{"compound": "PtCu2", "space_group": "No. 225", "method": "r2SCAN", "formation energy per atom [eV per atom]": 0.26}
{"compound": "CaPdNiP2", "space_group": "No. 119", "system": "+1.2% [001] uniaxial strain", "method": "HSE06", "theoretical energy band gap [eV]": 0.00}
{"compound": "bismuth(III) sulfide (Bi2S3)", "space_group": "No. 167", "system": "+1.6% [0001] uniaxial strain", "method": "HSE06", "⟨ε_⊥⟩ [%]": -0.676}
{"compound": "La2YScO6", "space_group": "R3", "method": "HISS", "incompressibility [GPa]": 140}
{"compound": "NbW", "space_group": "Cmm2", "method": "HSE06", "density of states within about 0.2 eV of the Fermi energy [states/eV per atom]": 0.613}
{"compound": "Ca4MgAg", "space_group": "No. 123", "method": "PBEsol", "second-order elastic constant C33 [GPa]": 34.51, "second-order elastic constant C44 [GPa]": 16.66, "polarization-averaged intraband plasma energy [eV]": 4.302, "free-carrier plasma energy in the ab plane [eV]": 4.444, "Drude ħω_p (c-axis component) [eV]": 4.003, "bulk resistivity × MFP, directional mean [10⁻¹⁶ Ω m²]": 14.52}
{"compound": "scandium niobate (ScNbO4)", "space_group": "No. 14", "method": "LAK", "remark": "doubtful: it includes the strain energy of another functional's geometry", "formation energy per atom [eV per atom]": -3.42}
{"compound": "Li2MoBr6", "space_group": "R-3", "method": "r2SCAN+rVV10", "V/N [A^3/atom]": 25.1}
{"compound": "W2GeSi3", "space_group": "P4mm", "method": "BEEF-vdW", "V/N [A^3/atom]": 14.1}
{"compound": "Ru3Sb", "space_group": "P63/mmc", "method": "r2SCAN", "remark": "doubtful", "theoretical density [g/cm³]": 11.71}
{"compound": "Mg2NBr", "space_group": "R-3m", "method": "PET-OMat-S+D3(BJ) (machine-learned potential)", "incompressibility [GPa]": 83}
{"compound": "Ag2ZnGeTe4", "space_group": "No. 121", "method": "r2SCAN", "V/N [A^3/atom]": 30.6}
{"compound": "NbZn2Ga", "space_group": "No. 123", "method": "PBEsol", "formation energy per atom [eV per atom]": -0.29}
{"compound": "CaAu2Ge2", "space_group": "No. 139", "method": "r2SCAN", "theoretical density [g/cm³]": 9.408, "avg. NN distance r_NN [angstrom]": 2.694, "length of lattice vector a [angstrom]": 4.447, "unit cell dimension c [angstrom]": 10.34, "mean bond length between the Au site and its 4 nearest neighbours [angstrom]": 2.610, "experiment": "density = 9.58 g/cm³ (ThCr2Si2 type, X-ray density, X-ray diffraction), a = 4.43, c = 10.23 Å (ThCr2Si2 type, X-ray diffraction)"}
{"compound": "La3LuSe4F4", "space_group": "No. 44", "method": "HSE06", "formation energy per atom [eV per atom]": -3.12}
{"compound": "Nb5Pb", "space_group": "Cmmm", "method": "r2SCAN", "density of states within about 0.2 eV of the Fermi energy [states/eV per atom]": 0.789, "Hill-averaged shear modulus G_H [GPa]": 55.38, "E_Hill [GPa]": 149.3, "VRH Poisson's ratio": 0.348, "longitudinal wave velocity of the polycrystalline aggregate [km s⁻¹]": 4.915, "v_t (polycrystal) [km s⁻¹]": 2.371}
{"compound": "B6N5P", "space_group": "No. 25", "method": "PBEsol", "incompressibility [GPa]": 320}
{"compound": "Ti4Ni4In2BiSb", "space_group": "No. 82", "method": "HSE06", "lowest zone-centre optic mode frequency (negative when imaginary) [cm-1]": 91.67}
{"compound": "ZrWTi2", "space_group": "No. 225", "method": "HSE06", "density of states within about 0.2 eV of the Fermi energy [states/eV per atom]": 1.373, "⟨v_F⟩ [10⁵ m/s]": 3.998}
{"compound": "Ga2AlInAs3Sb", "space_group": "Cm", "method": "HISS", "theoretical energy band gap [eV]": 1.38}
{"compound": "MoPt2", "space_group": "No. 71", "system": "-1% [010] uniaxial strain", "method": "MEAM (force field)", "V/N [A^3/atom]": 14.8, "experiment": "unstrained MoPt2 (Immm): volume = 14.77 Å³/atom (diffraction)"}
{"compound": "HfZrHgIn", "space_group": "No. 139", "system": "pressurized to 15 GPa", "method": "r2SCAN", "V/N [A^3/atom]": 19.0}
{"compound": "Sc3C2", "space_group": "R-3m", "system": "on the lattice of Sc3N2", "method": "HSE06", "lowest zone-centre optic mode frequency (negative when imaginary) [cm-1]": 149.5}
{"compound": "AlZn2SbSO5", "space_group": "No. 1", "method": "MACE-MPA-0+D3(BJ) (machine-learned potential)", "remark": "without LO-TO splitting", "highest-frequency Γ mode without LO–TO splitting [cm-1]": 668}
{"compound": "Cd6TeSe5", "space_group": "Cm", "method": "PET-OMat-S (machine-learned potential)", "v_t (polycrystal) [km s⁻¹]": 1.679, "Debye temperature Θ_D from the average sound velocity [K]": 178.8}
{"compound": "Ag2Pd2SnSb", "space_group": "No. 99", "method": "OFR2", "density of states within about 0.2 eV of the Fermi energy [states/eV per atom]": 0.354}
{"compound": "V2Ru", "space_group": "No. 164", "method": "SCAN", "formation energy per atom [eV per atom]": -0.43}
{"compound": "B2PAs", "space_group": "No. 115", "method": "PBEsol", "remark": "doubtful", "mean electronic dielectric constant ε_∞": 9.693, "directionally averaged long-wavelength refractive index": 3.113}
{"compound": "W3VCN", "space_group": "No. 44", "system": "under biaxial strain of +1.5% in the (010) plane", "method": "r2SCAN-L", "density of states within about 0.2 eV of the Fermi energy [states/eV per atom]": 0.412}
{"compound": "K2VCl3F", "space_group": "No. 71", "method": "r2SCAN", "remark": "not the ground state", "formation energy per atom [eV per atom]": -2.29}
{"compound": "V3Te", "space_group": "No. 223", "method": "LDA", "VRH Poisson's ratio": 0.268, "longitudinal wave velocity of the polycrystalline aggregate [km s⁻¹]": 6.531, "v_t (polycrystal) [km s⁻¹]": 3.675, "Debye temperature Θ_D from the average sound velocity [K]": 506.6}
{"compound": "gallium antimonide (GaSb)", "system": "under biaxial strain of +2% in the (001) plane", "method": "r2SCAN", "theoretical density [g/cm³]": 5.396, "avg. NN distance r_NN [angstrom]": 2.676, "shortest Ga–X distance (X in the first shell) [angstrom]": 2.676, "largest Ga–ligand distance in the first coordination shell [angstrom]": 2.676, "strain perpendicular to the (001) plane [%]": -1.723, "experiment": "unstrained GaSb (cubic, F-43m): density = 5.61 g/cm³"}